| Formula | Symmetry | Case | Functional | Remark | Cell volume per atom [Å³/atom] | expt. |
|---|---|---|---|---|---|---|
| 1T-TiS$_{2}$ | P$\bar{3}$m1, No. 164 | +1% axial strain in the [11$\bar{2}$0] direction | HSE06+D3(BJ) | - | 18 | unstrained TiS2 (P-3m1): volume 18.96 Å³/atom (diffraction) |
| Au$_{2}$SrSiSSe$_{3}$ | P1, No. 1 | - | r2SCAN+SOC | - | 26 | - |
| NiBa$_{2}$Si$_{3}$ | Pmm2, No. 25 | - | DFT (LDA) | - | 23 | - |
| TaNi2 | Fd-3m | - | revTPSS | - | 12 | TaNi2 (I4/mmm): volume 13.11 Å³/atom (diffraction) |
| W$_{2}$ZrO$_{8}$ | P$\bar{3}$m1, No. 164 | - | rVV10 | doubtful: it relaxed to a cell whose proportions differ from the given one's by over 8% | 16 | W2ZrO8 (P213): volume 17.44 Å³/atom (diffraction) |
| GeSi$_{2}$ | C2/m, No. 12 | - | DFT-r2SCAN | - | 21 | - |
| CdZnSrF$_{6}$ | P312, No. 149 | - | CHGNet 0.3.0 (machine-learned potential) | - | 16 | - |
| Cu$_{3}$ScLuLa | I4/mmm, No. 139 | - | DFT-HSE06 | - | 21 | - |
| AuNaRbAs | Ama2, No. 40 | - | DFT (LDA) | - | 26 | - |
| Ca2LaNbO6 | R3 | - | DFT-r2SCAN | - | 14 | - |
| Mg$_{2}$Cd$_{2}$STe$_{3}$ | P3m1, No. 156 | - | PET-OMAD-S (machine-learned potential) | - | 31 | - |
| CdCu$_{4}$Ca | F$\bar{4}$3m, No. 216 | - | DFT-HSE06 | - | 16 | - |
| NbZnF$_{6}$ | P312, No. 149 | at p = 5 GPa | SevenNet-l3i5 (machine-learned potential) | - | 13 | - |
| TaP | I41md | +1.6% biaxial strain in the (001) plane | r2SCAN+SOC | - | 16 | - |
| ZrLi$_{2}$RbCsSe$_{4}$ | P2, No. 3 | - | DFT-r2SCAN | - | 31 | - |
| As$_{5}$P$_{3}$ | P1, No. 1 | - | r2SCAN+D3(BJ) | - | 22 | - |